Li3YB2N4 [P-3m1] / DFT (r2SCAN) / V/N 11.1 Å^3/atom
K5Pb3CuI12 [Pm] / HSEsol / V/N 48.4 Å^3/atom
CsTaW3S8 [P-6m2] / r2SCAN+rVV10 / V/N 24.7 Å^3/atom
Cd(SH)Br [P6_3mc] / r2SCAN+rVV10 / V/N 21.6 Å^3/atom
Na3PO4 [P2_13] / DFT (r2SCAN) / V/N 12.4 Å^3/atom
CaSe [R-3m] / DFT (r2SCAN) / V/N 26.4 Å^3/atom
BaSr2As2S6 [Cc] / optB86b-vdW / V/N 25.7 Å^3/atom
KBa3Al5SiO12Te [P2] / DFT (r2SCAN) / V/N 18.9 Å^3/atom
CoIr2 [R-3m] / DFT (r2SCAN) / V/N 13.3 Å^3/atom
CoGe [Pnma], no spin / DFT (r2SCAN) / V/N 12.8 Å^3/atom
TiNb2C2 [C2/c] / DFT (r2SCAN) / V/N 12.9 Å^3/atom
Ta4VC5 [I4/m] / DFT (r2SCAN) / V/N 10.8 Å^3/atom
Ra5Sb4Te3 [P-3m1] / r2SCAN+rVV10 / V/N 42.6 Å^3/atom
tetragonal TlInSe2 / LAK / V/N 31.2 Å^3/atom; vs experiment: volume 27.77 Å³/atom (diffraction)
Sr2Pa2O7 [Fd-3m] / r2SCAN+rVV10 / V/N 16.4 Å^3/atom
CuCrO4 [C2/c] / r2SCAN+U+rVV10 / V/N 11.8 Å^3/atom